Simulation summary

crystal & space group & case & experiment & functional & average volume per atom [Å³ per atom] \\
\hline
Hg$_5$Cu$_7$Rb$_{10}$Te$_{20}$ & P$\bar{4}$m2 & - & - & DFT-r2SCAN & 33 \\
Ni$_2$ZrSi$_2$ & I4/mmm & - & volume = 13.61 Å³/atom (diffraction) & DFT-PBEsol & 13 \\
Pd2AgH2 & I4/mmm & - & - & DFT-r2SCAN & 10 \\
BeCuPtPd & P4/nmm & - & - & DFT-r2SCAN & 12 \\
Ni3GaSnS2 & R-3m & - & - & DFT-r2SCAN & 15 \\
xenon dichloride & Ibam & - & - & r²SCAN+D3 & 40 \\
Ac3Sn & Pm-3m & - & - & DFT-r2SCAN & 38 \\
Cu$_2$YGe$_2$ & I4/mmm & - & - & r²SCAN+rVV10 & 16 \\
Ru$_4$YLaB$_4$ & F222 & - & - & DFT-r2SCAN & 15 \\
In$_4$Mg$_5$Li$_6$Cl$_{20}$ & C2/m & nonmagnetic calculation & - & r²SCAN+rVV10 & 22 \\
C15 Rh$_2$Yb & - & - & volume = 17.10 Å³/atom (diffraction) & DFT-r2SCAN & 17 \\
CsThS2 & R-3m & - & - & DFT-PBEsol & 29 \\
lithium calcium silicate & Pmc2$_1$ & - & Li2CaSiO4 (I-42m): volume = 10.33 Å³/atom (diffraction) & DFT-r2SCAN & 10 \\
HoRh$_2$Si$_2$ & I4/mmm & - & volume = 15.94 Å³/atom (diffraction) & DFT-r2SCAN & 16 \\
Bi$_3$TeO$_9$B & P6$_3$ & - & volume = 13.97 Å³/atom (293 K, diffraction) & DFT-r2SCAN & 14 \\
SrP$_3$ & C2/m & - & - & r²SCAN+rVV10 & 22 \\
AgBrCl & I4/mmm & - & - & r²SCAN+rVV10 & 26 \\
Ti2MoGeC2 & P63/mmc & - & - & DFT-r2SCAN & 12 \\
Tl$_8$B$_2$Se$_6$BrCl & Cm & - & - & DFT-r2SCAN & 30 \\
tantalum dihydride & Pnma & - & - & DFT-r2SCAN & 8 \\
Sn$_2$Na$_7$H & Cmcm & - & - & DFT-r2SCAN & 25 \\
Ni$_2$Po$_2$F & R$\bar{3}$m & - & - & DFT-r2SCAN & 19 \\
thallium perrhenate & P2$_1$3 & - & TlReO4 (P21/c): volume = 18.22 Å³/atom (diffraction) & DFT-r2SCAN & 19 \\
YbZr3Ag2 & P4/mmm & - & - & DFT-PBE & 22 \\
InTiZrN & P$\bar{3}$m1 & - & - & DFT-r2SCAN & 16 \\
BeCaC & Pnma & - & - & r²SCAN+rVV10 & 14 \\
tantalum triselenide & P2$_1$/m & - & - & DFT-r2SCAN & 22 \\
ScHf4Ti2C & P-3m1 & - & - & DFT-r2SCAN & 19 \\
Sn$_3$SrSe$_4$ & R3m & - & - & r²SCAN+rVV10 & 28 \\
monoclinic RbAsS₂ & Cc & - & - & DFT-r2SCAN & 32 \\
La4In4TeI & P-6m2 & - & - & r²SCAN+rVV10 & 32 \\
PdCs$_2$Cl$_5$ & I4/mmm & - & - & r²SCAN+rVV10 & 32 \\